Computed values

| Formula | Space group | Method | Volume [Å³/atom] | observed |
|---|---|---|---|---|
| Cs3PdH7 | P4/mbm | r2SCAN | 20.0 | - |
| Ba2Ag2Zn15 | R-3m | r2SCAN | 17.8 | - |
| FrUTe2 | P6_3/mmc | r2SCAN+rVV10 | 42.3 | - |
| Fr2CeCuCl6 | Fm-3m | r2SCAN+U | 30.2 | - |
| Ca3Rh2Pd2As4 | P-3m1 | r2SCAN | 20.6 | - |
| NdRuSi2 | P21/m | r2SCAN | 18.5 | volume = 18.17 Å³/atom (diffraction) |
| LiAuI2 | R-3m | r2SCAN+rVV10 | 32.9 | - |
| Y4Pd2In5 | P2/m | r2SCAN | 24.4 | - |
| Ca3Cu2In7 | R-3m | r2SCAN | 24.0 | - |
| Li2CaRuCl8 | P-1 | r2SCAN+rVV10 | 23.2 | - |
| Rb4Ce3DyS8 | R-3m | r2SCAN+rVV10 | 28.9 | - |
| Zn2VWO6 | P2_1/c | r2SCAN+U | 10.3 | - |
| Ca3ScPt4 | P4/mmm | r2SCAN | 20.0 | - |
| Rh5B4 | P6_3/mmc | r2SCAN | 10.8 | volume = 10.72 Å³/atom (diffraction) |
| Cs2HgZn2H6 | P-1 | r2SCAN | 22.1 | - |
| RbAgFeCl5 | C2/c | r2SCAN+U+rVV10 | 28.4 | - |
| Li3CaCuN2 | Imma | r2SCAN | 12.7 | - |
| Hf2Pt9Au | P4/mmm | r2SCAN | 16.0 | - |
| Sr2N2Cl | C2/c | r2SCAN | 20.0 | - |
| Zr6SnSb | Amm2 | r2SCAN | 22.2 | - |
| Ca2Sb | P4/nmm | r2SCAN+rVV10 | 30.8 | Ca2Sb (I4mm): volume = 30.04 Å³/atom (diffraction) |
| Cs2AuHI6 | I4/mmm | r2SCAN+rVV10 | 39.3 | - |
| Hf2ZrNi3PdAs4 | Pm | r2SCAN | 16.4 | - |
| Tl5Np2Cl12 | P1 | r2SCAN+U | 35.7 | - |
| Cs2La2PaSe6 | C2/m | r2SCAN+rVV10 | 37.8 | - |
| PdPtIn2 | Fm-3m | r2SCAN | 17.6 | - |
| hexagonal Yb2Fe17 | - | r2SCAN | 13.7 | - |
| La3Ga3Ge2 | Cmcm | r2SCAN | 24.9 | - |
| CsTlFe2I8 | P-3 | r2SCAN+U+rVV10 | 43.6 | - |
| SrPd2GaAl | P4/nmm | r2SCAN | 19.9 | - |
| TiNb | P2_1/m | r2SCAN | 17.6 | - |
| C7H18N2O6 | P2_1 | r2SCAN+rVV10 | 8.2 | - |